DFT results

1. SrMgAl₄ [No. 191], uniaxial strain ∥ [11-20]: +2%, transverse dimensions constant: HSE06 calculated E_gap 0.00 eV
2. Li₂PbSe₃ [No. 44]: SG4 calculated E_gap 0.48 eV
3. Ti3Ag4 [I4/mmm]: HSE06 calculated E_gap 0.00 eV
4. In₂SnS [No. 122]: revTPSS calculated E_gap 0.00 eV
5. ZrWSe4 [P2/m], on the lattice of ZrTiSe4: HSE06 calculated E_gap 0.00 eV
6. PbTi₂SnO₆ [No. 38]: DD-PBE0 calculated E_gap 2.58 eV
7. ZrZn₂Ga [No. 225]: r2SCAN calculated E_gap 0.00 eV
8. SiO2 [C2221], at 2 GPa: TASK calculated E_gap 8.82 eV; vs experiment: SiO2 (P3121) at ambient pressure: band gap 8.6 eV (XPS valence edge plus core-level electron energy loss onset)
9. TiZrGe [Pmm2]: rSCAN calculated E_gap 0.00 eV
10. PdRh₂ [No. 71]: LDA calculated E_gap 0.00 eV
11. SrPd₂SnP [No. 107]: PBEsol+DMFT calculated E_gap 0.00 eV
12. La₂InGaO₆ [No. 148]: RS-DDH calculated E_gap 5.47 eV